Simulation summary

With r2SCAN, we obtain for Co substituting for Rh in Sr3RhN3 (space group P63/m) (1 in 4) a unit-cell parameter a of 7.658 angstrom, a c-axis length of 5.296 angstrom, a mean dopant–neighbour distance over the 3 closest atoms of 1.811 angstrom and a ΔV/V (per-atom volumes) of -0.208 %.

Calculations on substitutional Tl on the Al site in tetragonal intermetallic Zr3In2Al (space group P4/mmm) (1/4 substitution) with r2SCAN yield a unit-cell parameter a of 3.115 angstrom, a c-axis length of 13.18 angstrom, a mean dopant–neighbour distance over the 12 closest atoms of 3.064 angstrom and a ΔV/V (per-atom volumes) of 1.336 %.

Calculations on Ag substituting for Nb in Nb4N5 (space group I4/m) (1 in 16) with r2SCAN yield a unit-cell parameter a of 6.946 angstrom, a c-axis length of 4.278 angstrom, a mean dopant–neighbour distance over the 6 closest atoms of 2.346 angstrom and a ΔV/V (per-atom volumes) of 1.881 %.

Experimentally, Pt3V (Pm-3m) has a = 3.879 Å (diffraction). Calculations on L12 Pt3V with PBEsol yield a unit-cell parameter a of 3.868 angstrom, a ρ_calc of 18.25 g/cm³, a mean NN distance of 2.735 angstrom and an average bond length from V to its 12 closest atoms of 2.735 angstrom.

Calculations on tetragonal intermetallic TiNi12 (space group I4/mmm) with r2SCAN yield a unit-cell parameter a of 7.967 angstrom and a c-axis length of 4.593 angstrom.

With r2SCAN, we obtain for a sheet of In6TeS2Se3 a unit-cell parameter a of 4.040 angstrom, a b lattice parameter of 20.89 angstrom and a height difference Δz between the highest and lowest atoms of 5.656 angstrom.

With r2SCAN, we obtain for Hf substituting for Zr in Zr2IrNi3Si4 (space group P-4m2) (1 in 8) a unit-cell parameter a of 3.838 angstrom, a c-axis length of 9.452 angstrom, a mean dopant–neighbour distance over the 17 closest atoms of 3.009 angstrom and a ΔV/V (per-atom volumes) of -0.184 %.

Calculations on substitutional Co on the Cr site in monoclinic sodium scandium chromium oxide (Na2ScCrO4) (space group P2/m) (1/4 substitution) with r2SCAN yield a unit-cell parameter a of 5.291 angstrom, a b lattice parameter of 3.075 angstrom, a c-axis length of 5.652 angstrom, a mean dopant–neighbour distance over the 6 closest atoms of 2.066 angstrom and a ΔV/V (per-atom volumes) of 0.227 %.

With HSE06, we obtain for orthorhombic Al10Ge2O19 (space group Cmc21) a unit-cell parameter a of 5.864 angstrom, a b lattice parameter of 30.51 angstrom and a c-axis length of 7.747 angstrom.

Calculations on Si substituting for Sb in Ca3InNSb2 (space group Immm) (1 in 10) with r2SCAN yield a unit-cell parameter a of 4.593 angstrom, a b lattice parameter of 4.725 angstrom, a c-axis length of 15.89 angstrom, a mean dopant–neighbour distance over the 9 closest atoms of 3.165 angstrom and a ΔV/V (per-atom volumes) of -0.753 %.

With r2SCAN, we obtain for substitutional Ag on the Ir site (8-fold site) in tetragonal intermetallic Hf4Ir3Cu (space group I4/mmm) (1/12 substitution) a unit-cell parameter a of 4.639 angstrom, a c-axis length of 13.04 angstrom, a mean dopant–neighbour distance over the 8 closest atoms of 2.875 angstrom and a ΔV/V (per-atom volumes) of 0.745 %.

With r2SCAN, we obtain for substitutional Au on the Ru site in cubic intermetallic Nb6RuIn (space group Pm-3) (1/4 substitution) a unit-cell parameter a of 5.231 angstrom, a mean dopant–neighbour distance over the 12 closest atoms of 2.958 angstrom and a ΔV/V (per-atom volumes) of 0.727 %.

Calculations on substitutional Sr on the K site in perovskite potassium vanadium trifluoride (1/8 substitution) with r2SCAN (remark: not the ground state) yield a unit-cell parameter a of 4.148 angstrom, a mean dopant–neighbour distance over the 12 closest atoms of 2.758 angstrom and a ΔV/V (per-atom volumes) of 1.549 %.

Calculations on orthorhombic intermetallic CaNi5Al7 (space group Imm2) with r2SCAN yield a unit-cell parameter a of 4.966 angstrom, a b lattice parameter of 8.592 angstrom and a c-axis length of 8.430 angstrom.

Experiment gives ZrO2 (P21/c) a = 5.148, b = 5.203, c = 5.316 Å (on the paper's own axes) and a density of 5.68 g/cm³ (α). Calculations on m-zirconium dioxide with PBEsol yield a unit-cell parameter a of 5.131 angstrom, a b lattice parameter of 5.215 angstrom, a c-axis length of 5.297 angstrom, a ρ_calc of 5.856 g/cm³, a mean NN distance of 2.084 angstrom and a ∠(a, c) of the conventional cell of 99.58 deg.

With r2SCAN, we obtain for substitutional Cl on the S site in rhombohedral scandium indium sulfide (Sc2InS) (space group R-3m) (1/7 substitution) a unit-cell parameter a of 3.566 angstrom, a c-axis length of 22.73 angstrom, a mean dopant–neighbour distance over the 6 closest atoms of 2.623 angstrom and a ΔV/V (per-atom volumes) of -0.114 %.

With r2SCAN, we obtain for ScPt2Sn (space group P63/mmc) a unit-cell parameter a of 4.446 angstrom and a c-axis length of 8.718 angstrom.

Calculations on substitutional Pd on the Co site (site 1 of 5) in hexagonal intermetallic IrCo9 (space group P-6m2) (doped with 11.1% palladium) with PBEsol yield a unit-cell parameter a of 2.550 angstrom, a c-axis length of 20.23 angstrom, a mean dopant–neighbour distance over the 12 closest atoms of 2.639 angstrom and a ΔV/V (per-atom volumes) of 4.290 %.

Calculations on orthorhombic ordered Hg0.6Zn0.4Se0.2Te0.8 (space group Imm2) with HSE06 yield a unit-cell parameter a of 4.454 angstrom, a b lattice parameter of 4.468 angstrom, a c-axis length of 31.59 angstrom, a ρ_calc of 6.982 g/cm³, a mean NN distance of 2.695 angstrom and a minimum nearest-neighbour distance of 2.554 angstrom.

With r2SCAN, we obtain for substitutional In on the Si site in tetragonal ordered ZnSn0.5Si0.5As2 (space group I-4) (1/4 substitution) a unit-cell parameter a of 5.743 angstrom, a c-axis length of 11.54 angstrom, a mean dopant–neighbour distance over the 4 closest atoms of 2.599 angstrom and a ΔV/V (per-atom volumes) of 1.874 %.

With r2SCAN, we obtain for NaH3PNO3 (space group P63) a unit-cell parameter a of 5.743 angstrom.

Calculations on P substituting for O (site 3 of 6) in Cd3In2O6 (space group R3m) (5.56% P) with r2SCAN yield a unit-cell parameter a of 3.645 angstrom, a c-axis length of 44.60 angstrom, a mean dopant–neighbour distance over the 3 closest atoms of 2.355 angstrom and a ΔV/V (per-atom volumes) of 3.907 %.

With r2SCAN, we obtain for monoclinic intermetallic Ir3PtCu4 (space group C2/m) a unit-cell parameter a of 7.414 angstrom, a b lattice parameter of 7.499 angstrom and a c-axis length of 5.282 angstrom.

Calculations on rhombohedral zinc silver titanium oxide (Zn13AgTi14O42) (space group R3) with r2SCAN yield a unit-cell parameter a of 13.49 angstrom and a c-axis length of 13.78 angstrom.